NbTaCo6 (P4/mmm)
functional: SevenNet-l3i5 (machine-learned potential)
volume: 12.1 Å3/atom

Ti$_2$CoCu (#123), uniaxial [100] strain of -1%
functional: PET-OMat-S (machine-learned potential)
volume: 13.7 Å3/atom

Ta$_3$MoO$_6$ (#146)
functional: DFT (PBE)
remark: doubtful: it includes the strain energy of another functional's geometry
ΔH$_f$: -1.95 eV per atom

Ge$_4$WSiO$_8$ (#10)
functional: RPBE
electronic density of states near the Fermi level (within about 0.4 eV): 0.176 states/eV per atom

ZnTe (#186), uniaxial [0001] strain of -1%
functional: DFT (PBEsol)
volume: 27.6 Å3/atom
measured: unstrained ZnTe (F-43m): volume = 28.22 Å³/atom (diffraction)

MnO2 (Pa-3), spins ferromagnetic
functional: rSCAN
largest single-site spin moment (m$_{max}$): 2.925 μB
measured: MnO2 (rutile, P42/mnm): ordered moment = 2.34 μB (for Mn, neutron scattering)

TaTiN (#129), (100) plane strained biaxially by +1%, remaining dimensions unchanged
functional: DFT (PBEsol)
electronic density of states near the Fermi level (within about 0.2 eV): 1.008 states/eV per atom

RbAuC2N2 (R-3), on the lattice of KAuC2N2
functional: DFT (PBE)
calculated minimum direct band gap: 2.957 eV

ordered Sn$_{0.5}$Ge$_{0.5}$O$_2$ (#88)
functional: DFT (r2SCAN)
C$_{33}$: 208.7 GPa
C$_{44}$: 37.80 GPa

Fe$_3$Ni$_2$ (#123)
functional: DFT (PBE)
net spin moment: 1.75 Bohr magnetons per atom
measured: Fe0.6Ni0.4 (alloy, Fm-3m): saturation moment per atom = 1.78 μB (magnetisation)

InAlPBi (#25)
functional: DFT (r2SCAN)
remark: without LO-TO splitting
top zone-centre optical mode: 350 cm^-1

ordered Ge$_{0.5}$Si$_{0.5}$O$_2$ (#65), under uniaxial strain of +3% in the [100] direction, other dimensions fixed
functional: PBE0
calculated minimum direct band gap: 5.365 eV

ordered AgIn$_{0.5}$Ga$_{0.5}$Te$_2$ (#42), uniaxial [010] strain of +3.6%
functional: DFT-LDA
maximum first-shell In–neighbour separation r$_{max}$: 2.838 Å
average transverse strain: -1.306 %

Al3P2As (P3m1)
functional: r²SCAN+D3(BJ)
m$_e$*: 0.32 m_0

Zn$_2$PBr, atomically thin sheet, uniaxial strain ε$_{xx}$ = +0.75%, x ∥ shortest lattice vector
functional: PBEsol+D3
remark: doubtful
VBM depth below vacuum: 4.36 eV

ordered Sn$_{0.125}$Si$_{0.875}$ (#6)
functional: hybrid DFT (HSE06)
calculated E$_g$: 0.48 eV

YInAl$_2$As$_4$ (#123)
functional: DFT (PBEsol)
ΔH$_f$: -0.41 eV per atom

Ba$_2$ScNbS$_6$ (#225)
functional: DFT (r2SCAN)
crystal density: 4.151 g/cm3
mean nearest-neighbor separation: 2.651 Å
unit cell dimension a: 9.892 Å
average distance from the S site to its 2 nearest neighbors: 2.473 Å

MgLa2TiO6 (R-3)
functional: DFT (PBE)
lowest zone-center optical phonon frequency (negative if imaginary): -39.93 cm^-1
average electronic part of the relative permittivity: 5.215
static refractive index n(0) averaged over directions: 2.284
n$_e$ − n$_o$: -0.073

LaI$_2$ (#139)
functional: PBE+D3(BJ)
unit cell dimension a: 3.901 Å
c-axis length: 13.69 Å
crystal density: 6.259 g/cm3
mean nearest-neighbor separation: 3.339 Å
measured: a = 3.922, c = 13.97 Å (diffraction)

WMo$_2$S$_4$Se$_2$ (#8), under uniaxial strain of +1.5% in the [010] direction, other dimensions fixed
functional: PBE+D3(BJ)
calculated E$_g$: 0.80 eV

hexagonal MnTe
functional: MS2
remark: doubtful: it includes the strain energy of another functional's geometry
ΔH$_f$: -0.28 eV per atom
measured: formation enthalpy = -26.6 kcal/mol (298 K, calorimetry)

InGaAl2S6 (Cm)
functional: DFT (PBE)
remark: doubtful
orientationally averaged effective hole mass (harmonic average): 0.877 m_0

MoAg (#65), biaxially strained by -1% in the (100) plane
functional: DFT (r2SCAN)
volume: 16.1 Å3/atom

Zr$_3$Mo$_2$Si$_3$ (#193)
functional: revTPSS
ΔH$_f$: -0.82 eV per atom

La$_2$YAl$_3$O$_9$ (#65)
functional: DFT (PBE)
volume: 10.8 Å3/atom

ordered Sn$_{0.75}$Si$_{0.25}$ (#156)
functional: DFT (PBEsol)
volume: 32.3 Å3/atom

In$_2$GeHfO$_7$ (#8)
functional: DFT (PBE)
m$_e$*: 0.37 m_0

P, sheet
functional: PBE+D3
electron affinity (EA): 4.15 eV

InAlP2 (P3m1), P3m1 order with 33% unlike pairs
functional: GFN1-xTB (tight binding)
volume: 23.9 Å3/atom

ordered Sn$_{0.5}$Ge$_{0.2}$Si$_{0.3}$ (#160), uniaxial [0001] strain of +3%
functional: PBEsol+SOC
electronic density of states near the Fermi level (within about 0.2 eV): 0.122 states/eV per atom

ordered Zr$_{0.5}$Ti$_{0.5}$O$_2$ (#31), biaxially strained by +1.6% in the (010) plane
functional: DFT (PBEsol)
volume: 19.0 Å3/atom